First-principles data

BLYP gives orthorhombic FH3K2Mg [Immm] a mean electron effective mass of 0.55 m_e.

r2SCAN+SOC predicts that orthorhombic Cu2LaY [Amm2] has a density of states within about 0.2 eV of the Fermi level of 0.844 states/eV per atom and a mean Fermi velocity of 2.882 10⁵ m/s.

PBEsol predicts that cubic Au [Fm-3m] (+1% strain applied along the [110] axis) has a volume of 17.0 Å³/atom. In experiments on unstrained Au (Fm-3m), the volume is 16.88 Å³/atom (293 K, diffraction).

r2SCAN gives Li2Ba2ZrS5 [C2/m] (-1% biaxial strain in the (001) plane) (remark: without LO-TO splitting) a highest zone-center phonon frequency of 462 cm-1.